First-principles data

| Formula | Symmetry | System | experiment | Method | Remark | Result |
|---|---|---|---|---|---|---|
| Ba2CdSe3 | Pnma | Ga substituting for Cd, 1 in 8 | - | DFT-r2SCAN | - | calculated maximum bandgap in the neighbourhood of the Fermi energy 1.552 eV; calculated HOMO-LUMO gap 0.000 eV |
| ferroelectric RbH2PO4 | #43 | neutral H vacancy, 32-atom simulation cell | - | AM05 | - | calculated maximum bandgap in the neighbourhood of the Fermi energy 5.059 eV; calculated HOMO-LUMO gap 0.415 eV |
| ZnN2O6 | Pa-3 | As substituting for N, 1 in 8 | - | SCAN | - | calculated maximum bandgap in the neighbourhood of the Fermi energy 3.177 eV; calculated HOMO-LUMO gap 3.177 eV |
| GaAl6P4As3 | Imm2 | - | - | DFT-HSE06 | - | calculated maximum bandgap in the neighbourhood of the Fermi energy 1.802 eV; calculated HOMO-LUMO gap 1.802 eV |
| MgHgZn2Se4 | #121 | I at the Se position, substituted fraction x = 1/16 | - | DFT-HSE06 | - | calculated maximum bandgap in the neighbourhood of the Fermi energy 1.513 eV; calculated HOMO-LUMO gap 0.000 eV |
| Tl3CoCl5 | #140 | neutral Cl vacancy (4-fold site), 36-atom simulation cell | - | DFT-r2SCAN | - | calculated maximum bandgap in the neighbourhood of the Fermi energy 1.474 eV; calculated HOMO-LUMO gap 0.000 eV |
| WMoSSe3 | P-6m2 | Cr substituting for Mo, 1 in 6 | - | HISS | - | calculated maximum bandgap in the neighbourhood of the Fermi energy 0.977 eV; calculated HOMO-LUMO gap 0.977 eV |
| Ga4Al3P7 | #44 | Ge at the Ga position (site 1 of 2), substituted fraction x = 1/8 | - | DFT-HSE06 | - | calculated maximum bandgap in the neighbourhood of the Fermi energy 1.752 eV; calculated HOMO-LUMO gap 0.000 eV |
| alpha-La2W2O9 | - | Ba at the W position (5-fold site), substituted fraction x = 1/4 | - | r²SCAN50 | doubtful | calculated maximum bandgap in the neighbourhood of the Fermi energy 6.596 eV |
| CuZnGaSe3 | #8 | Cd at the Zn position, substituted fraction x = 1/6 | - | DD-PBE0 | - | calculated maximum bandgap in the neighbourhood of the Fermi energy 0.810 eV; calculated HOMO-LUMO gap 0.810 eV |
| ScInW2O8 | P-3m1 | neutral W vacancy, 36-atom cell | - | MS-PBEl | doubtful: the result may owe much to the strain of another method's geometry | calculated maximum bandgap in the neighbourhood of the Fermi energy 3.181 eV; calculated HOMO-LUMO gap 3.181 eV |
| CoI2O6 | #4 | P at the O position (site 1 of 6), substituted fraction x = 1/24 | undoped CoI2O6 (P21): band gap 3.7 eV (powder, optical absorption edge) | DFT-r2SCAN | - | calculated maximum bandgap in the neighbourhood of the Fermi energy 0.573 eV; calculated HOMO-LUMO gap 0.573 eV |
| Ca2PbI6 | #162 | neutral interstitial O, 27-atom simulation cell | - | HSE06+D3(BJ) | - | calculated maximum bandgap in the neighbourhood of the Fermi energy 3.002 eV; calculated HOMO-LUMO gap 3.002 eV |
| RbSrSb | #129 | Si at the Sb position, substituted fraction x = 1/8 | - | DFT-HSE06 | - | calculated maximum bandgap in the neighbourhood of the Fermi energy 0.837 eV; calculated HOMO-LUMO gap 0.837 eV; net μ_spin per cell 1 Bohr magnetons; largest single-site spin moment (m_max) 0.178 Bohr magnetons |
| Fr4AuBr3 | #65 | - | - | DFT-HSE06 | - | calculated maximum bandgap in the neighbourhood of the Fermi energy 3.614 eV; calculated HOMO-LUMO gap 3.614 eV |
| Y4HfZrO10 | #2 | F at the O position (site 4 of 5), substituted fraction x = 1/20 | - | r²SCAN+D3(BJ)-ATM | - | calculated maximum bandgap in the neighbourhood of the Fermi energy 3.696 eV; calculated HOMO-LUMO gap 0.985 eV |
| MgZn5S5Se | #156 | - | - | DFT (LDA) | - | calculated maximum bandgap in the neighbourhood of the Fermi energy 1.364 eV; calculated HOMO-LUMO gap 1.364 eV |
| trirutile Ta2VO6 | - | Cl at the O position (site 2 of 2), substituted fraction x = 1/24 | - | DFT-HSE06 | not the ground state; doubtful: the moment doesn't fit the electron count, so bands are partly filled on this k-mesh | calculated maximum bandgap in the neighbourhood of the Fermi energy 0.591 eV; calculated HOMO-LUMO gap 0.000 eV; net μ_spin per cell 12 Bohr magnetons; largest single-site spin moment (m_max) 2.549 Bohr magnetons |
| HfMoSb4 | #8 | - | - | r²SCAN0 | doubtful | calculated maximum bandgap in the neighbourhood of the Fermi energy 0.834 eV; calculated HOMO-LUMO gap 0.834 eV |
| CaGa4O7 | #15 | Mo at the Ga position (site 2 of 2), substituted fraction x = 1/16 | - | DFT-PBEsol | doubtful: the moment doesn't fit the electron count, so bands are partly filled on this k-mesh | calculated maximum bandgap in the neighbourhood of the Fermi energy 2.265 eV; calculated HOMO-LUMO gap 0.000 eV |
| InAl2AsSb2 | #44 | - | - | DFT-HSE06 | - | calculated maximum bandgap in the neighbourhood of the Fermi energy 1.541 eV; calculated HOMO-LUMO gap 1.541 eV |
| HfTiPtS6 | #156 | Se at the S position (site 6 of 6), substituted fraction x = 1/24 | - | HSE06+D3(BJ) | - | calculated maximum bandgap in the neighbourhood of the Fermi energy 0.588 eV; calculated HOMO-LUMO gap 0.588 eV |
| K2UO4 | #139 | - | - | DFT-HSE06 | - | calculated maximum bandgap in the neighbourhood of the Fermi energy 3.925 eV; calculated HOMO-LUMO gap 3.925 eV |
| NaMgIrH6 | F-43m | Ca substituting for Mg, 1 in 4 | - | B3PW91 | - | calculated maximum bandgap in the neighbourhood of the Fermi energy 5.023 eV; calculated HOMO-LUMO gap 5.023 eV |
| cubic SrTiO3 | Pm-3m | Mn substituting for Ti, 1 in 8 | undoped SrTiO3 (Pm-3m): band gap 3.2 eV (powder, photoelectrochemical photocurrent spectrum) | DFT-HSE06 | - | calculated maximum bandgap in the neighbourhood of the Fermi energy 2.701 eV; calculated HOMO-LUMO gap 2.701 eV; net μ_spin per cell 3 Bohr magnetons; largest single-site spin moment (m_max) 2.883 Bohr magnetons |
| GaAlB2As4 | #38 | Hg at the Ga position, substituted fraction x = 1/4 | - | TASK | - | calculated maximum bandgap in the neighbourhood of the Fermi energy 0.619 eV; calculated HOMO-LUMO gap 0.000 eV |
| beta-InSe | P63/mmc | Si substituting for In, 1 in 16 | undoped InSe (P63/mmc): band gap 1.34 eV (single crystal, 17 K, optical absorption edge) | r²SCAN+D3(BJ) | doubtful | calculated maximum bandgap in the neighbourhood of the Fermi energy 0.608 eV |
| CaMgTi2O6 | R3 | - | - | DD-RSH-CAM | - | calculated maximum bandgap in the neighbourhood of the Fermi energy 6.946 eV; calculated HOMO-LUMO gap 6.946 eV |
| thortveitite-type In2Ge2O7 | #12 | - | band gap 4.43 eV | DFT-HSE06 | - | calculated maximum bandgap in the neighbourhood of the Fermi energy 3.886 eV; calculated HOMO-LUMO gap 3.886 eV |
| SrScPO | Pmc21 | neutral Sr vacancy, 32-atom cell | - | vdW-DF3-opt1 | - | calculated maximum bandgap in the neighbourhood of the Fermi energy 1.487 eV; calculated HOMO-LUMO gap 0.000 eV |
| Sc2GaAlN4 | #12 | neutral Ga vacancy, 32-atom simulation cell | - | DFT-PBEsol | - | calculated maximum bandgap in the neighbourhood of the Fermi energy 1.359 eV; calculated HOMO-LUMO gap 0.000 eV |
| 2H-WTe2 | - | - | WTe2 (Pmn21): band gap 0.07 eV (nanostructure, 1 layer, micro-focus laser ARPES at 30-40 K) | DFT-HSE06 | - | calculated maximum bandgap in the neighbourhood of the Fermi energy 1.242 eV; calculated HOMO-LUMO gap 1.242 eV |